formula  symmetry  case  theory  remark  cell volume per atom [Å^3/atom]  experiment
CdZnCu₂Ni₂Y₂  Pm, No. 6  m/n superlattice, m = 1, n = 1  SevenNet-0 (machine-learned potential)  -  17.9  -
Ni₂Cu₂RhTi  Imm2, No. 44  m/n superlattice, m = 1, n = 1  r²SCAN+rVV10  -  12.0  -
Pt₄Co₃Mo  I4/mmm, No. 139  -  PBEsol  -  13.4  -
Cu₂HgSbSe₂S₂  Fmm2, No. 42  m/n superlattice, m = 1, n = 1  PET-MAD-S 1.6 (machine-learned potential)  -  23.6  -
AgAuIn2  P21/c  2 + 2 superlattice  HSE06  -  21.2  -
CoRhMo₂  P4/mmm, No. 123  -  PBEsol  -  13.4  -
AgPdY₂  Fm-3m, No. 225  -  r2SCAN  -  22.6  -
Ni2Sn2Al  P-3m1  -  r2SCAN  -  16.6  -
InPdCoHf  P4/nmm, No. 129  -  PBEsol  -  15.9  -
BaIrS2  Cmcm  -  HSE06  -  24.8  -
Ti2Co3Ir3  R-3m  2 + 2 superlattice  SevenNet-l3i5 (machine-learned potential)  -  13.4  -
FeCoYGe₂  I-4m2, No. 119  -  LAK  -  16.2  -
CuZr₄As  P4/mcc, No. 124  -  PET-OMat-S (machine-learned potential)  -  19.6  -
ZnHg₅S₂Te₄  P3m1, No. 156  -  Stillinger-Weber (force field)  -  29.6  -
GaCd₂Mg  Cmcm, No. 63  -  PBEsol  -  20.0  -
Ni₂BC  Amm2, No. 38  m/n superlattice, m = 1, n = 1  LDA  -  7.7  -
CoNiCu2  Imm2  -  PBEsol  -  10.9  -
InCr₄  I4/m, No. 87  -  r2SCAN  not the ground state; doubtful  13.0  -
CdZnLa₂Si₂  Pc, No. 7  m/n superlattice, m = 2, n = 2  PET-MAD-S 1.6 (machine-learned potential)  -  23.9  -
UCo2Pt2Sn  P-4m2  2 + 2 superlattice  PET-OMat-S (machine-learned potential)  -  16.6  -
GaInHf₄C₂  R-3m, No. 166  m/n superlattice, m = 1, n = 1  r2SCAN  -  16.8  -
NiCoVSi₃  R3m, No. 160  -  PBEsol  -  12.9  -
wurtzite MgS  P63mc  -  BLYP+U  -  23.7  MgS (Fm-3m): volume = 17.61 Å³/atom (diffraction)
IrCoNb₂Si₂  P-4m2, No. 115  m/n superlattice, m = 1, n = 1  PBEsol  -  15.7  -